MACE-MPA-0 (machine-learned potential) gives α-cristobalite SiO₂ a volume of 15.5 Å³ per atom. In experiments on SiO2 (P41212), the volume is 14.27 Å³/atom (diffraction).

DFT-PBEsol predicts that ScInGa₄Al₆N₁₂ in P1, No. 1 (remark: doubtful: it relaxed to a cell whose proportions differ from the given one's by over 8%) has a volume of 11.4 Å³ per atom.

DFT-PBEsol gives AlSb in Cmcm, No. 63 a volume of 22.9 Å³ per atom. Experimentally, AlSb (F-43m) has a volume of 28.86 Å³/atom (diffraction).

DFT-PBEsol predicts that MgZn₃O₄ in Cm, No. 8 has a volume of 11.9 Å³ per atom.

MACE-MPA-0 (machine-learned potential) gives AuCuSn₂ in Pnnm, No. 58 a volume of 21.7 Å³ per atom.

DFT-r2SCAN gives tetragonal SrHfO₃ in I4/mcm, No. 140 a volume of 13.7 Å³ per atom.

SevenNet-l3i5 (machine-learned potential) gives Ti2TaVSi8 in C222 a volume of 13.9 Å³ per atom.

PBE+D3(BJ) predicts that TaS2 in R-3m has a volume of 18.8 Å³ per atom. Experimentally, TaS2 (Fmm2) has a volume of 35.06 Å³/atom (diffraction).

MACE-MPA-0+D3(BJ) (machine-learned potential) predicts that InSbSTe2 in R3m has a volume of 27.9 Å³ per atom.

DFT-PBE gives Y₂ScAlN₄ in R3m, No. 160 a volume of 12.4 Å³ per atom.

DFT-PBEsol predicts that CdZn₄Se₅ in R3m, No. 160 has a volume of 23.5 Å³ per atom.

MACE-MPA-0 (machine-learned potential) gives vacancy-ordered double perovskite Cs₂SnI₆ a volume of 48.2 Å³ per atom. In the lab, it shows a volume of 43.67 Å³/atom (293 K, diffraction).

PET-OMAD-S (machine-learned potential) predicts that SnSiO₄ in I4̄, No. 82 has a volume of 17.8 Å³ per atom.

DFT (LDA) gives Pb₂TeSe in P4/mmm, No. 123 a volume of 29.8 Å³ per atom.

DFT-PBEsol gives In₂AlGaO₆ in R3, No. 146 a volume of 10.6 Å³ per atom.

MACE-MPA-0 (machine-learned potential) predicts that CdMg₂HgSTe₃ in Pmm2, No. 25 has a volume of 33.1 Å³ per atom.